First-principles data

We ran LDA on GaAuTe2 (P3m1) and found that its density of states within about 0.2 eV of the Fermi level is 0.369 states/eV per atom.
When ZnGeN2 (R3m) is calculated with SevenNet-0+D3(BJ) (machine-learned potential) (remark: without LO-TO splitting), the top optical phonon is 762 cm-1. Experimentally, ZnGeN2 (Pna21) has a highest zone-centre phonon of 785.9 cm⁻¹ (single crystal, polarized micro-Raman).